Simulation summary

KRuO4 (I41/a), Cs substituting for K, 1 in 4 by r²SCAN => density of states within about 0.4 eV of the Fermi level 0.398 states/eV per atom, spin polarisation near the Fermi level 80.68 %, net spin moment of the cell 4 μB, largest spin moment on one atom 0.446 μB
SnZnSeTe (P63mc) by r2SCAN-L => mean electron effective mass 0.51 electron masses
rhombohedral Y3N2 (R-3m, #166), v_Y (q = 0) (3-fold site), simulation box of 35 atoms by HSE12s => density of states within about 0.4 eV of the Fermi level 0.466 states/eV per atom
hexagonal YGa2 (P6/mmm, #191) by r²SCAN => volume 20.8 Å³ per atom [lab value: volume 21.10 Å³/atom (diffraction)]
triclinic LiMgRh2Zn2 (P1, #1) by PET-MAD-S 1.6 (machine-learned potential) => bulk modulus 107 GPa
cubic HfTaFe4 (F-43m, #216), Zn_Fe, 1-in-16 replacement by HSE06 => density of states within about 0.4 eV of the Fermi level 0.482 states/eV per atom, spin polarisation near the Fermi level 19.20 %, largest spin moment on one atom 2.935 μB
tetragonal YFe2Ge2(100) surface (I4/mmm, #139), 7.9 Å thick by PBEsol => surface energy 1.90 J/m²
rhombohedral Cr3GaTiSe8 (R3m, #160) by Hartree-Fock => largest spin moment on one atom 3.208 μB
tetragonal Ni3Si(100) surface (I4/mmm, #139), 3.5 Å thick by r²SCAN => mean distance to the nearest neighbour 2.308 Å, distance between the film's outermost nuclei 2.430 Å, shortest distance between two atoms 2.273 Å
orthorhombic La3Bi2Te (Immm, #71), Te_i (q = 0), 30-atom host supercell, chemical potentials taken from the elemental phases by PBEsol => formation energy 1.65 eV
rhombohedral NaFe2BiO6 (R3, #146), v_Fe (q = 0) (site 1 of 2), simulation box of 40 atoms by r²SCAN => net spin moment of the cell 24 μB, largest spin moment on one atom 3.437 μB
triclinic Nb2O5 (P-1, #2), Sn_Nb, 1-in-8 replacement by PET-OMat-S (machine-learned potential) => substitution energy 5.05 eV
tetragonal VGe2 (I4/mmm, #139), Va_V (q = 0), simulation box of 27 atoms by r²SCAN => density of states within about 0.4 eV of the Fermi level 0.580 states/eV per atom
tetragonal YRh2Sn (I4/mmm, #139), Ga_Sn, 1-in-8 replacement by r²SCAN => density of states within about 0.4 eV of the Fermi level 0.387 states/eV per atom
KCuS (Pnma), Cd substituting for Cu, 1 in 8 by PBEsol => net spin moment of the cell 0.934 μB, largest spin moment on one atom 0.133 μB
monoclinic Ag5Al (C2/m, #12) by PBEsol => density of states within about 0.4 eV of the Fermi level 0.270 states/eV per atom
cubic YbHg (Pm-3m, #221), Hg_i (q = 0), simulation box of 32 atoms by PBEsol (remark: doubtful: the average over energy may be far from the value at the Fermi level itself, and can even change the other way) => density of states within about 0.4 eV of the Fermi level 4.807 states/eV per atom
Cs2SrZn2Se4 (C2/m), (010) surface, 4.2 Å film by MS0 => ionization potential 4.46 eV
trigonal Ta4NbCN4 (P3m1, #156), Mo_Nb, 1-in-4 replacement by LAK (remark: doubtful: it includes the strain energy of another functional's geometry) => substitution energy 0.43 eV
trigonal Zr3Ti3GeSi2 (P31m, #157), v_Ti (q = 0), simulation box of 27 atoms by TASK => density of states within about 0.4 eV of the Fermi level 0.699 states/eV per atom
cubic Li3BaNb4O12 (Im-3, #204), Au_Li, 1-in-6 replacement by r²SCAN => lattice constant a 7.779 Å, mean distance from the doped site to its 4 nearest neighbours 2.336 Å, change in volume per atom 2.257 %
BaSr3SeTe3 (Amm2) by PBEsol => transverse speed of sound in a polycrystal 2.097 km/s, elastic Debye temperature 210.0 K
monoclinic AuSn3 (C2, #5), v_Au (q = 0) (site 2 of 3), simulation box of 32 atoms by PBEsol => mean outward shift of the defect site's first shell of neighbours -0.067 Å, largest shift of a host atom 0.457 Å
monoclinic ZrSn3S4Se4 (C2/m, #12) by MACE-MPA-0 (machine-learned potential) => formation energy -0.60 eV per atom